{"compound": "Pd2CuIn3", "space_group": "P4/mmm", "method": "DFT-r2SCAN", "theoretical Eg [eV]": 0.0}
{"compound": "AgAu2Zn(11-20) surface", "space_group": "R-3m, no. 166", "system": "13.1 Å film", "method": "DFT-r2SCAN", "theoretical Eg [eV]": 0.0}
{"compound": "ScAuGa", "space_group": "P63/mmc", "method": "WC", "theoretical Eg [eV]": 0.0}
{"compound": "Cs3RbSe12", "space_group": "P1", "method": "GW (G₀W₀@r2SCAN)", "theoretical Eg [eV]": 2.5}
{"compound": "BaCoF6(11-20) surface", "space_group": "R-3m, no. 166", "system": "10.9 Å film", "method": "DFT-HSE06", "remark": "doubtful: the cell isn't fully relaxed", "theoretical Eg [eV]": 3.2}
{"compound": "AlPd2Sr(100) surface", "space_group": "Pmmn, no. 59", "system": "8.6 Å film", "method": "DFT-HSE06", "theoretical Eg [eV]": 0.0}
{"compound": "ordered Ba0.75Sr0.25O", "space_group": "Amm2, no. 38", "method": "WC", "theoretical Eg [eV]": 1.7}
{"compound": "GaHfNi(10-10) surface", "space_group": "P-62m, no. 189", "system": "5.9 Å film", "method": "DFT-HSE06", "theoretical Eg [eV]": 0.0}
{"compound": "GaS8Ti2V2(110) surface", "space_group": "Imm2, no. 44", "system": "4.8 Å film", "method": "HISS", "theoretical Eg [eV]": 1.8}
{"compound": "Ti2Cr", "space_group": "I4/mmm", "system": "(101) surface, 8.7 Å film", "method": "DFT-HSE06", "theoretical Eg [eV]": 0.0}
{"compound": "AgPd2Sb(110) surface", "space_group": "Fm-3m, no. 225", "system": "9.1 Å film", "method": "mBEEF", "theoretical Eg [eV]": 0.0}
{"compound": "ScNbO4", "space_group": "C2/c", "system": "(010) surface, 10.5 Å film", "method": "GAM", "remark": "doubtful: the cells may differ in a second way, such as a distortion that only some of them made, so their differences needn't come from the stated change", "theoretical Eg [eV]": 3.4, "lab value": "ScNbO4 (P2/c): optical gap 4.8 eV (from a fit with excitons, not a Tauc plot, at room temperature, by diffuse reflectance, on a powder)"}
{"compound": "MgZr4Cu", "space_group": "P4/mmm", "method": "DFT-HSE06", "theoretical Eg [eV]": 0.0}
{"compound": "Co2La3Ni4(010) surface", "space_group": "C2/m, no. 12", "system": "5.9 Å film", "method": "DFT-HSE06", "theoretical Eg [eV]": 0.0}
{"compound": "ordered Mg0.75Cd0.25Se0.25Te0.75", "space_group": "Amm2, no. 38", "method": "DFT-HSE06", "theoretical Eg [eV]": 2.2}
{"compound": "Fe2Sb3(10-11) surface", "space_group": "R-3c, no. 167", "system": "7.8 Å film", "method": "DFT-r2SCAN", "theoretical Eg [eV]": 0.0}
{"compound": "AlCu2Ta(110) surface", "space_group": "P4mm, no. 99", "system": "8.0 Å film", "method": "DFT-HSE06", "theoretical Eg [eV]": 0.0}
{"compound": "Rh5Pd", "space_group": "P4/mmm", "system": "(110) surface, 7.6 Å film", "method": "DFT-HSE06", "theoretical Eg [eV]": 0.0}
{"compound": "B2 ScPt", "space_group": "Pm-3m", "system": "(110) surface, 11.5 Å film", "method": "DFT-PBEsol", "theoretical Eg [eV]": 0.0, "lab value": "bulk ScPt (CsCl type, Pm-3m): band gap 0 eV (a metal, no gap)"}
{"compound": "ZrIn2", "system": "(001) film, about 14 Å thick, with Sn for the outermost In", "method": "DFT-HSE06", "theoretical Eg [eV]": 0.0}
{"compound": "Ag5Al4Co6Rh", "space_group": "Fmm2, no. 42", "method": "HSEsol", "theoretical Eg [eV]": 0.0}
{"compound": "Sr2PdAg", "space_group": "Fm-3m", "system": "(110) surface, 13.2 Å film", "method": "rev-vdW-DF2", "theoretical Eg [eV]": 0.0}
{"compound": "Br3HgRb(001) surface", "space_group": "C2/m, no. 12", "system": "20.4 Å film", "method": "DFT-HSE06", "theoretical Eg [eV]": 3.5}
{"compound": "HfIn2O5", "space_group": "Cmcm, no. 63", "method": "GW (G₀W₀@PBEsol)", "theoretical Eg [eV]": 3.8}